First-principles data

rVV10 gives InPbAsI2 (space group P-6m2, hexagonal) (remark: without LO-TO splitting) a highest optical phonon frequency at Γ of 238 cm^-1.
RPBE predicts that AuBiF4 (space group Cmmm, orthorhombic) (remark: doubtful: it relaxed to a cell whose proportions differ from the given one's by over 8%; without LO-TO splitting) has a highest optical phonon frequency at Γ of 394 cm^-1.
SevenNet-l3i5 (machine-learned potential) gives t-ZrO2 ((001) biaxial strain, ε = +2.4%) (remark: without LO-TO splitting) a highest optical phonon frequency at Γ of 603 cm^-1. In the lab, unstrained ZrO2 (tetragonal, P42/nmc) shows a highest zone-centre phonon of 648 cm⁻¹ (powder, Raman spectroscopy).
LDA gives hcp Ag (space group P6_3/mmc, hexagonal) ((10-10) biaxial strain, ε = +2.4%) (remark: without LO-TO splitting) a highest optical phonon frequency at Γ of 169 cm^-1.
PBE gives rock-salt ZrN (space group Fm-3m) (+3% uniaxial strain along [111], other dimensions held) (remark: without LO-TO splitting) a highest optical phonon frequency at Γ of 448 cm^-1.
PBE predicts that GaAl5N6 (space group P31m, trigonal) ((11-20) biaxial strain, ε = -2%) (remark: without LO-TO splitting) has a highest optical phonon frequency at Γ of 736 cm^-1.
PBE+D3(BJ) predicts that Ti2CO2 (space group I-4m2) (remark: without LO-TO splitting) has a highest optical phonon frequency at Γ of 723 cm^-1.
PBE gives GeSiO4 (space group Cmmm, orthorhombic) (applied [010]–[100] shear of +1.5%) (remark: without LO-TO splitting) a highest optical phonon frequency at Γ of 845 cm^-1.
PBE predicts that Pb4S3Se (space group Cmmm) (-1.5% biaxial strain in the (001) plane) (remark: without LO-TO splitting) has a highest optical phonon frequency at Γ of 213 cm^-1.
PET-OMat-S (machine-learned potential) gives SnSi5 (space group Imm2) (remark: without LO-TO splitting) a highest optical phonon frequency at Γ of 490 cm^-1.
r2SCAN predicts that Ga2AlAs3 (space group Imm2) (+1.6% uniaxial strain along [010]) (remark: without LO-TO splitting) has a highest optical phonon frequency at Γ of 357 cm^-1.
LDA gives PbBr2 (space group Cmce) (+2% biaxial strain in the (001) plane) (remark: without LO-TO splitting) a highest optical phonon frequency at Γ of 148 cm^-1.